DFT results

crystal  symmetry  system  functional  volume [Å³/atom]  expt.
In₂Ge₃Sb₂  R3̄m, rhombohedral  -  r2SCAN+rVV10  27.0  -
Cr₂Se₂S  Pna2₁, orthorhombic  -  r2SCAN+rVV10  18.3  -
Ba₃Sr₆La₆Al₆Re₄O₃₅  Immm, orthorhombic  -  DFT (r2SCAN)  12.8  -
Mn₂GaSi  P4/mmm, tetragonal  -  DFT (r2SCAN)  13.1  -
SrMo₂O₅  Cccm, orthorhombic  -  DFT (r2SCAN)  11.7  -
ZrSnGe  P4/nmm, tetragonal  -  DFT (r2SCAN)  21.4  -
Ag₄ZnS₃  Pca2₁, orthorhombic  -  DFT (r2SCAN)  20.1  -
ScCoBi₇  P3, trigonal  -  r2SCAN+rVV10  30.9  -
Fe₂ScSbS₅  P2₁/m, monoclinic  -  HSE06+D3  21.1  -
TiPd₃Si₃  Immm, orthorhombic  -  DFT (r2SCAN)  14.6  -
LiNbO3-type FeInO₃  R3c, rhombohedral  -  DFT (r2SCAN)  11.3  FeInO3 (P63/mmc): volume 11.67 Å³/atom (296 K, diffraction)
Pd3Te2  Pnn2  -  r2SCAN+rVV10  21.4  -
Ni₂CrOsO₆  R3̄, rhombohedral  -  r2SCAN+U  10.3  -
ErFeZn₂  R3m, rhombohedral  -  DFT (r2SCAN)  16.6  -
MoO3  P2/c  no spin  r2SCAN+rVV10  12.9  MoO3 (Pnma): volume 12.69 Å³/atom (diffraction)
NbV2O7  Pa-3  -  DFT (r2SCAN)  16.7  -